First-principles data

Calculations on Cu8Ge (space group I4/mmm) (at 10 GPa) with r2SCAN meta-GGA yield a lattice constant a of 7.472 Å, a lattice constant c of 3.615 Å, a density of 9.559 g/cm³, a mean distance to the nearest neighbour of 2.476 Å, a shortest distance from Ge to its first shell of neighbours of 2.505 Å and a longest distance from Ge to its first shell of neighbours of 2.533 Å. With r2SCAN meta-GGA, we obtain for Co1 Nb4 Ni1 W2 (space group R-3m) a spin polarisation near the Fermi level of 1.90 % and a largest spin moment on one atom of 1.633 μB. Calculations on Ca2 N4 Sr1 W1 (space group Pmn21) with vdW-DF2 yield a volume of 18.7 Å³/atom. Measurements on Ca2 N4 Sr1 W1 (Pbca) find a volume of 16.82 Å³/atom (diffraction). With GGA-PBEsol, we obtain for A15 Nb3Ir (-1.2% biaxial strain in the (111) plane) a density of states within about 0.2 eV of the Fermi level of 0.679 states/eV per atom, an energy relative to the unstrained cell of 5.392 meV/atom and a mean in-plane stress, positive in tension of -4.323 GPa.